compound; space group; case; measured; theory; remark; result
hexagonal MnAl2Si; P6_3/mmc; tin substituting for aluminum, 1 in 16; -; mBEEF; doubtful: it includes the strain energy of another functional's geometry; substitution energy 1.12 eV
trigonal Ac2O3; P-3m1; neutral actinium vacancy defect, 30-atom cell; -; r2SCAN+D3(BJ); -; "net spin moment of the cell 3 μB; largest spin moment on one atom 0.408 μB"
chalcopyrite AgAlSe2; -; -; volume 23.83 Å³/atom (diffraction); B1WC; -; volume 23.9 Å³ per atom
WPO5; C2/c; Sb substituting for P, 1 in 4; -; HSE; -; substitution energy 2.96 eV
breyite (CaSiO3); P-1; indium substituting for calcium (site 3 of 3), 1 in 6; -; GGA-PBEsol; -; "net spin moment of the cell 1 μB; largest spin moment on one atom 0.230 μB"
Ba2HgSb2; Cmc21; (100) surface, 7.3 Å film; -; HSEsol; -; calculated band gap 1.05 eV
orthorhombic MgZnO2; Cmmm; chlorine substituting for oxygen (site 3 of 4), 1 in 12; -; GGA-PBEsol; -; substitution energy 4.65 eV
(0 1 0)-oriented triclinic Ti2TaNb3 surface; P-1; 10.7 Å film; -; vdW-DF-cx; -; work function 3.16 eV
Na5InO4; Pmmn; (010) surface, 11.4 Å film; -; GGA-PBEsol; -; ionization potential 3.68 eV
tetragonal TiPt2Al; P4/mmm; -; -; EAM (force field); doubtful: it relaxed to a cell whose proportions differ from the given one's by over 8%; lowest optical phonon at the zone centre (negative if imaginary) 63.66 cm⁻¹
trigonal Co10NiCu; P3m1; -; -; GGA-PBEsol; -; "density of states within about 0.4 eV of the Fermi level 0.947 states/eV per atom; spin polarisation near the Fermi level -49.56 %; shear modulus (Hill average) 113.3 GPa; Young's modulus (Hill average) 292.8 GPa; elastic constant C11 401.3 GPa; elastic constant C12 180.3 GPa"
(11-20)-oriented trigonal BaLaAu2Sn2 surface; P-3m1; 4.8 Å film; -; GGA-PBEsol; -; work function 3.43 eV